| Compound | Symmetry | System | Functional | Remark | Result | experiment |
|---|---|---|---|---|---|---|
| RuYSi | Pnma | (010) surface plane, 4.3 Å thick layer | r²SCAN | - | surface energy 1.64 J/m2 | - |
| SnAg2Ba2 | C2/c | (010) surface plane, 6.3 Å thick layer | GGA-PBEsol | - | calculated band gap 0.00 eV | - |
| Pt2SSe2Te | P2_1 | nanosheet, number of layers: 4 | HSE | - | electron effective mass 0.71 m_e | - |
| VCa3N3 | Cmcm | - | HSE | - | lattice constant a 8.480 Å; lattice constant b 10.32 Å; lattice constant c 5.049 Å; density 3.204 g/cm³; mean distance to the nearest neighbour 2.067 Å; shortest distance between two atoms 1.793 Å | a = 8.536, b = 10.377, c = 5.064 Å (diffraction, on the paper's own axes) |
| Pb3CdSnTe5 | Cm | - | GGA-PBEsol | doubtful: it relaxed to a cell whose proportions differ from the given one's by over 8% | electron effective mass 0.12 m_e | - |
| InAu2Mg3 | P4/mmm | (101) surface plane, 9.5 Å thick layer | GGA-PBEsol | - | surface energy 1.00 J/m2 | - |
| YLiI4 | P2/m | - | PET-MAD-S 1.6+D3(BJ) (machine-learned potential) | - | volume 36.3 Å³/atom | - |
| GaZr3N | Cmcm | (110) surface plane, 12.9 Å thick layer | vdW-DF3-opt2 | doubtful: it includes the strain energy of another functional's geometry | surface energy 2.28 J/m2 | - |
| ScGeSe3 | Cmc21 | sheet, 1 layer | HSE | - | density of states within about 0.2 eV of the Fermi level 0.187 states/eV per atom | - |
| ZrCu4S4 | I-42m | (001) surface plane, 10.7 Å thick layer | MS0 | doubtful: it includes the strain energy of another functional's geometry | surface energy 0.16 J/m2 | - |
| Cd2STe | I-42d | neutral interstitial Cd (Cd_i), 40-site supercell | HSE | - | largest shift of a host atom 0.300 Å | - |
| PdNbSi | Pnma | (010) surface plane, 7.5 Å thick layer | HSE | - | density of states within about 0.2 eV of the Fermi level 0.492 states/eV per atom | - |
| Ti4Zr3As4 | Immm | neutral Zr monovacancy (V_Zr) (11-fold site), 33-site supercell | HISS | - | density of states within about 0.4 eV of the Fermi level 0.451 states/eV per atom | - |
| epsilon-GaSe | - | Na atom occupying a Ga lattice site (Na_Ga) (site 1 of 2), substituted fraction x = 1/16 | r2SCAN+D3(BJ)-ATM | - | calculated widest gap near the Fermi level 0.538 eV; calculated gap between filled and empty levels 0.538 eV | undoped GaSe (layered bulk, P-6m2): band gap 2.1 eV (photoluminescence) |
| GaAu | Pnma | (110) surface plane, 9.3 Å thick layer | r2SCAN+SOC | doubtful | density of states within about 0.2 eV of the Fermi level 0.275 states/eV per atom | - |
| BiCdSb | P1 | neutral Cd monovacancy (V_Cd) (site 2 of 2), 36 atoms per supercell, pure elements as reference | GGA-PBEsol | - | formation energy 0.44 eV | - |
| Au4Y2Mg3 | P-3m1 | (10-10) surface plane, 12.3 Å thick layer | r²SCAN | doubtful: the cell's symmetry or starting geometry may have kept it from a lower structure | work function 3.25 eV | - |
| AgLa6Mg5 | Cmmm | - | HSE | doubtful: it includes the strain energy of another functional's geometry | formation energy -0.17 eV/atom | - |
| vacancy-ordered double perovskite PdRb2I6 | - | - | HSEsol | - | calculated smallest direct gap 0.527 eV | - |
| Pd5AgZn4 | P4/mmm | neutral Zn-on-Pd antisite (13-fold site), 40-atom cell | GGA-PBEsol | - | density of states within about 0.4 eV of the Fermi level 0.264 states/eV per atom | - |
| Y2SrF8 | P4/mmm | neutral interstitial Y (Y_i), 33-site supercell | SCAN+rVV10 | - | net spin moment of the cell 1 μB; largest spin moment on one atom 0.270 μB | - |
| PtS2 | Pbca | nanosheet, number of layers: 2 | sX-LDA | - | ionization potential 6.23 eV | - |
| NaK4At5 | R-3m | (11-20) surface plane, 5.0 Å thick layer | r2SCAN+rVV10 | - | ionization potential 5.52 eV | - |
| MgCa5 | P-62m | neutral Ca monovacancy (V_Ca) (next to 9 Ca and 3 Mg), 36-site supercell | LDA | - | density of states within about 0.4 eV of the Fermi level 1.178 states/eV per atom | - |